1. cubic ScNbTc₄ intermetallic in F-43m: r²SCAN volume 16.3 Å³/atom
2. monoclinic calcium iron oxide (Ca₄FeO₅) in C2/m: r²SCAN+U+rVV10 volume 12.9 Å³/atom
3. hexagonal Ca₂O₆Sr in P-62m: r²SCAN volume 15.0 Å³/atom
4. TiC2 in P6/mmm: GGA-PBE volume 7.9 Å³/atom
5. cubic rubidium tin fluoride (Rb₂SnF₆) in Fm-3m: PBE0 volume 19.7 Å³/atom
6. rhombohedral lanthanum copper telluride (LaCu₃Te₃) in R-3: r²SCAN volume 25.5 Å³/atom
7. cubic Pd₂ZnAl intermetallic in Fm-3m: r²SCAN volume 14.0 Å³/atom
8. Cs2RbAu3 in Immm: r²SCAN volume 39.5 Å³/atom
9. EuCoO3 in Pm-3m: GGA-PBE volume 10.9 Å³/atom
10. tetragonal NOS₂U₂ in P-4m2: r²SCAN+rVV10 volume 16.0 Å³/atom
11. tetragonal neptunium iridium germanide (NpIr₂Ge₂) in P4/nmm: r²SCAN volume 18.1 Å³/atom
12. tetragonal rubidium iodide (RbI) in I4/mmm: GGA-PBE volume 81.3 Å³/atom [experiment: RbI (Fm-3m): volume 49.21 Å³/atom (diffraction)]